Simulation summary

According to HSE06@PBE, cubic Sn3SiC4 (No. 215) ((001) biaxial strain, ε = +0.5%) has a calculated E_gap of 2.31 eV.
At the HSE06@PBE level, tetragonal Al4P3As (No. 115) shows a calculated E_gap of 2.16 eV.
At the r2SCAN+rVV10 level, tetragonal gadolinium ruthenium germanide GdRu2Ge2 (No. 139) ((001) biaxial strain, ε = -1%) shows a calculated E_gap of 0.00 eV.
According to PBE0@PBE, rhombohedral Li16Sb2N8O (No. 148) (at a pressure of 3 GPa) has a calculated E_gap of 4.42 eV.
At the HSEsol level, InCuAl2O4 (P-6m2) (on the lattice of InCuGa2O4) shows a calculated E_gap of 0.00 eV.
At the HSE06 level, a 2D sheet of gallium selenide GaSe shows a calculated E_gap of 3.12 eV.
At the rev-vdW-DF2 level, tetragonal Sb2RuCoO6 (No. 99) (at a pressure of 2 GPa) shows a calculated E_gap of 0.00 eV.
At the PBEsol level, antiperovskite Sc3BPb shows a calculated E_gap of 0.00 eV.
At the GFN1-xTB (tight binding) level, B1 GeC ((001) biaxial strain, ε = +1.5%) shows a calculated E_gap of 0.00 eV.
According to rev-vdW-DF2, tetragonal lithium magnesium manganese oxide LiMg6MnO8 (No. 123) has a calculated E_gap of 0.00 eV.
At the HSE06@PBE level, monoclinic silver zinc gallium oxide AgZn2GaO4 (No. 10) (at a pressure of 6 GPa) shows a calculated E_gap of 2.13 eV.
At the HSE06@PBE level, tetragonal Ga4Al2P3Sb3 (No. 115) (ε_[110] = +2.4%, uniaxial) shows a calculated E_gap of 0.77 eV.
According to PBE, hexagonal gold cobalt arsenide AuCoAs (No. 189) has a calculated E_gap of 0.00 eV.
According to GW (G₀W₀@PBEsol), Ga4PAs3 (Amm2) has a calculated E_gap of 1.15 eV. As measured, Ga4PAs3 (alloy, F-43m) has a band gap of 1.72 eV (film, photoluminescence).
At the HSE06@PBE level, trigonal W2Mo2Se5Te3 (No. 156) (ε_[11-20] = -3%, uniaxial) (remark: doubtful: the k-points may have missed a band edge, or a crossing of bands) shows a calculated E_gap of 0.76 eV.
At the PBE level, CoAgCu3 (Imm2) shows a calculated E_gap of 0.00 eV.
According to r2SCAN+rVV10, rhombohedral indium gallium aluminum phosphide In2Ga2AlP5 (No. 160) (under biaxial strain of -3.6% in the (0001) plane, other dimensions fixed) has a calculated E_gap of 1.08 eV.
According to GLLB-SC, monoclinic magnesium zinc oxide MgZn3O4 (No. 6) has a calculated E_gap of 2.98 eV. As measured, Mg0.25Zn0.75O (alloy, wurtzite, P63mc) has a band gap of 3.8 eV (film, 300 K, optical absorption).
At the HSE06 level, a 2D sheet of LiGaSSe shows a calculated E_gap of 0.00 eV.
According to WC, a 2D sheet of Cu2Sb2Se5 (ε_biax = +2% in plane) has a calculated E_gap of 0.00 eV.
At the PBE+D3 level, monoclinic Bi3SbPO4Cl (No. 8) ((001) biaxial strain, ε = +1.2%) shows a calculated E_gap of 1.07 eV.
According to PBE0, sulvanite-type Cu3TaSe4 (P-43m) has a calculated E_gap of 3.26 eV. Experiment gives it a band gap of 2.36 eV (powder, optical measurement).
According to PBE, tetragonal zirconium tin titanium oxide Zr2SnTiO8 (No. 121) has a calculated E_gap of 2.12 eV.
At the PBE level, alpha-cristobalite SiO2 (No. 92) (ε_[110] = +1%, uniaxial) shows a calculated E_gap of 5.48 eV. When unstrained SiO2 (amorphous, fused silica) is measured, the band gap is 9.0 eV (298 K).